First-principles data

In experiments on unstrained SiC (3C (zinc blende), F-43m), the highest zone-centre phonon is 797.5 cm⁻¹ (292 K, FTIR reflectance). We ran PBE on 2H-carborundum (uniaxial ε_[0001] = +1%, ε⊥ = 0) (remark: without LO-TO splitting) and found that its top zone-centre optical mode is 799 1/cm.
We ran MACE-MPA-0 (machine-learned potential) on PtSe [P42/mmc] (cell parameters taken from PtS) and found that its lowest zone-centre optic mode frequency (negative when imaginary) is 67.76 1/cm.
In the lab, TaO2 (P42/mnm) shows a band gap of 0.3 eV (film, spectroscopic ellipsometry). When TaO2 [Pa-3] (on the lattice of RuO2) is calculated with r²SCAN, the calculated electronic band gap is 0.0 eV.
We ran MACE-MPA-0 (machine-learned potential) on a sheet of SnPtTe4 (+1.2% biaxial strain in its plane) and found that its E_strain is 2.342 meV atom⁻¹ and its mean in-plane 2D stress (positive = tensile) is 0.642 N/m.
We ran PBEsol on LaFe3Pb2 [P6/mmm] (at 3 GPa) and found that its mean atomic volume is 19 Å^3/atom.
We ran PBE on Pb3Se2Te [C2/c] (-2.4% biaxial strain in the (100) plane, other dimensions held) and found that its calculated direct band gap is 0.413 eV.
When Sr2HfTiO6 [P4/mmm] (+4.5% biaxial strain in the (110) plane) is calculated with PBEsol, the mean atomic volume is 14 Å^3/atom.
When Mn3Te4 [R-3m] is calculated with r2SCAN+rVV10, the calculated electronic band gap is 0.0 eV.
As measured, unstrained ZnS (F-43m) has a static permittivity of 8.9 (300 K, oscillator fit to infrared reflectivity). We ran PBE on 4H-ZnS [P63mc] (+0.8% biaxial strain in the (0001) plane) and found that its low-frequency dielectric constant is 10.
We ran PBE0 on Mg2YNbO6 [Cc] and found that its calculated electronic band gap is 5.7 eV.
We ran PBEsol on RhCo [P-6m2] and found that its N(E) within ~0.2 eV of EF is 1.207 states/eV per atom, its Fermi velocity averaged over the Fermi surface is 3.395 10⁵ m/s, its spin polarization around the Fermi energy is -4.43 %, its G_VRH is 127.2 GPa, its Hill-averaged Young's modulus is 325.2 GPa and its elastic stiffness coefficient c11 is 440.2 GPa.
In experiments on unstrained BiOF (P4/nmm), the band gap is 3.6 eV (approximate value). When bismuthyl fluoride [R-3m] ((0001)-plane biaxial strain: -2.4%) is calculated with WC, the calculated direct band gap is 3.062 eV.
We ran PBE on LiCuO [Cmme] and found that its relative permittivity εr (electronic contribution, averaged over directions) is 5.196 and its isotropically averaged refractive index n(λ → ∞) is 2.280.
We ran PBEsol on InGaO3 II ((0001)-plane biaxial strain: +2%) and found that its lowest zone-centre optic mode frequency (negative when imaginary) is 84.37 1/cm, its relative permittivity εr (electronic contribution, averaged over directions) is 4.662 and its isotropically averaged refractive index n(λ → ∞) is 2.159.
In the lab, La2O3 (Ia-3) shows a volume of 18.62 Å³/atom (diffraction). When hexagonal lanthanum(III) oxide is calculated with CHGNet 0.3.0 (machine-learned potential), the mean atomic volume is 17 Å^3/atom.
We ran PBE on AuCuIn [Cmcm] (+2% biaxial strain parallel to (001), zero out-of-plane strain) and found that its calculated electronic band gap is 0.0 eV.
When PtNi5 [P2/m] is calculated with optB88-vdW, the calculated electronic band gap is 0.0 eV.
We ran PBEsol+D3(BJ) on Cd3Se2Te [P3m1] (+3% biaxial strain in the (0001) plane) and found that its E_strain is 12.73 meV atom⁻¹ and its mean in-plane stress (negative in compression) is 2.393 GPa.
When ScAlN2 [Pna21] is calculated with PBEsol, the length of lattice vector a is 5.804 Å, the cell length b is 6.849 Å, the ρ is 3.487 g/cm³, the average nearest-neighbor distance is 1.931 Å, the shortest N–neighbor distance in the first coordination shell is 1.875 Å and the longest N bond length in the first coordination shell is 2.160 Å.
As measured, Fe0.5Ni0.5 (alloy, Fm-3m) has an ordered moment of 2.54 μB (single crystal, for Fe, 300 K, disordered, neutron scattering). We ran WC on NiFe [P4/nmm] and found that its N(E) within ~0.2 eV of EF is 0.917 states/eV per atom, its Fermi velocity averaged over the Fermi surface is 3.035 10⁵ m/s, its spin polarization around the Fermi energy is -38.19 % and its maximum local spin moment is 2.529 μB.
When NiMo [P4/mmm] is calculated with revPBE, the in-plane ρ0 × λ (⊥ c) is 5.031 10⁻¹⁶ Ω m² and the c-axis resistivity scaling figure of merit (ρ0λ) is 7.531 10⁻¹⁶ Ω m².
Experimentally, unstrained MnCr2O4 (spinel, Fd-3m) has a saturation moment per atom of 0.171 μB (net moment below Curie temperature, conical spiral structure). When MnCr2O4 [F-43m] (-1% biaxial strain in the (001) plane) is calculated with PBEsol+U, the net spin moment is 0.9 μB/atom.
When NaAlSTe [Pmm2] is calculated with r²SCAN, the E_f is -1.0 eV atom⁻¹.
We ran GLLB-SC on a nanosheet of plumbous oxide and found that its harmonic mean of the directional hole effective masses is 1.971 m_0.